formula	symmetry	system	measured	functional	remark	result
Mo2NbTa3C6	P3m1	-	-	PET-OMAD-S (machine-learned potential)	-	volume 10.7 Å³/atom
Pd2Co3La	Cmmm	-	-	HSE06	doubtful: the cells may be in different spin or electronic states, so their differences needn't come from the stated change	density of states within about 0.2 eV of the Fermi level 0.314 states/eV per atom; spin polarisation near the Fermi level -15.54 %; largest spin moment on one atom 2.178 μB
HfTiSe4	P2/m	at 2 GPa	-	optB88-vdW	-	volume 22.6 Å³/atom
AgYSr2S4	P2/m	at the lattice parameters of Sr2YAgSe4	-	optB88-vdW	-	theoretical band gap 1.23 eV
WNb2TiN4	Pmm2	-	-	r2SCAN+SOC	-	theoretical band gap 0.00 eV
Pt3RuSr8	Pm-3m	-	-	PBEsol	without LO-TO splitting	top optical phonon 153 cm-1
ordered Sr0.5Ca0.5Cu	Fm-3m	-	-	PBEsol	-	elastic constant C44 19.37 GPa; Drude plasma energy (mean over directions) 5.586 eV; resistivity times mean free path, ρλ (mean over directions) 9.982 10⁻¹⁶ Ω m²; Poisson's ratio (Hill average) 0.284; longitudinal speed of sound in a polycrystal 3.726 km/s; transverse speed of sound in a polycrystal 2.046 km/s
ZnPdYGe2	I-4m2	-	-	PBEsol+SOC	doubtful: it includes the strain energy of another functional's geometry	energy of formation -0.70 eV/atom
BaCu3O4	Cmmm	-	-	MACE-MPA-0 (machine-learned potential)	without LO-TO splitting	top optical phonon 520 cm-1
AuBa2P	R3m	-	-	PET-OMAD-S (machine-learned potential)	-	volume 35.1 Å³/atom
ordered Si0.5Ge0.25Sn0.25	Pmm2	-	-	r2SCAN	without LO-TO splitting	top optical phonon 446 cm-1
wurtzite ZnSe	P63mc	+1% [11-20] uniaxial strain	unstrained ZnSe (F-43m): electronic permittivity 6.2, refractive index 2.4 (mean value)	PBEsol+U	-	lowest optical phonon at the zone centre (negative if imaginary) 51.58 cm⁻¹; mean electronic relative permittivity 7.059; long-wavelength refractive index (mean over directions) 2.657
BaCsSb	P4/nmm	-	-	HLE16	-	mean electronic relative permittivity 4.777; long-wavelength refractive index (mean over directions) 2.186
Zr3Mn3Co3SiGe2	Imm2	-	-	HISS	-	theoretical band gap 1.62 eV
NaCl-type SnSe	-	+1.2% [110] uniaxial strain	-	HSE06	-	energy relative to the unstrained cell 0.712 meV/atom; uniaxial stress, positive in tension 0.707 GPa
SnGeTiO6	P312	-	-	revPBE0	-	theoretical smallest direct gap 4.951 eV; shear modulus (Hill average) 114.6 GPa; Young's modulus (Hill average) 293.6 GPa; elastic constant C11 400.7 GPa; elastic constant C12 164.8 GPa; elastic constant C13 147.6 GPa
GaAlNP	Cc	-	-	PBEsol	-	volume 14.9 Å³/atom
Al4Ti2Sc	I4/mmm	-	-	PBEsol	-	lowest optical phonon at the zone centre (negative if imaginary) 126.7 cm⁻¹; resistivity from phonons at 300 K (in the basal plane) 38.79 μΩ cm; resistivity from phonons at 300 K (along c) 22.66 μΩ cm; electron-phonon coupling constant λ 0.321; electrons' mean free path at 300 K 4.868 nm
AgPt2Sc	P4/mmm	-	-	PET-OMAD-S (machine-learned potential)	doubtful: the cell is unstable against strain in DFT	elastic constant C11 161.7 GPa; elastic constant C12 179.8 GPa; elastic constant C13 119.2 GPa; elastic constant C33 241.5 GPa; elastic constant C44 71.07 GPa
MnMo2Fe	F-43m	-	-	PBEsol	-	bulk modulus 244 GPa
MnP-type NiSi	-	biaxial ε∥ = -1%, (100) plane	NiSi (Pnma): highest zone-centre phonon 398 cm⁻¹ (film, Raman scattering at room temperature)	HSE06	without LO-TO splitting	top optical phonon 430 cm-1
DyCsS2	P63/mmc	-	-	PET-OMat-S (machine-learned potential)	-	lowest optical phonon at the zone centre (negative if imaginary) 33.37 cm⁻¹
Ga3In3SSe5	Cm	biaxial ε∥ = +0.5%, (001) plane	-	rVV10	-	lowest optical phonon at the zone centre (negative if imaginary) 42.31 cm⁻¹
ScInSb2S6	R3m	+1.5% biaxial strain in the (0001) plane	-	GW (G₀W₀@PBEsol)	-	theoretical smallest direct gap 1.111 eV
Hg2Mg3S5	R3m	-	-	HSE06	-	volume 24.0 Å³/atom
Sn5GeSi4C2	Cm	biaxial ε∥ = +2%, (001) plane	-	HSE06	-	energy relative to the unstrained cell 10.13 meV/atom; mean in-plane stress, positive in tension 3.604 GPa
BaSeBr	Immm	-4.5% uniaxial strain along [010], other dimensions held	-	PBEsol	-	energy relative to the unstrained cell 7.843 meV/atom; uniaxial stress, positive in tension -1.670 GPa
SnGeSTe	Pmn21	-	-	rVV10	-	energy of formation -0.34 eV/atom
NiZr3N	Cmcm	-	-	PET-OMAD-S (machine-learned potential)	-	volume 15.7 Å³/atom
BeCdSeTe	Pmm2	+1.5% uniaxial strain along [001]	-	rMS-RPBEl	-	energy relative to the unstrained cell 0.875 meV/atom; uniaxial stress, positive in tension 0.819 GPa
NbPO5	P4/nmm	biaxial ε∥ = +1.6%, (100) plane	-	rev-vdW-DF2	-	theoretical smallest direct gap 3.569 eV
InLi2Cl3	Immm	-	-	LDA	-	hole mass (harmonic mean over directions) 0.741 m_e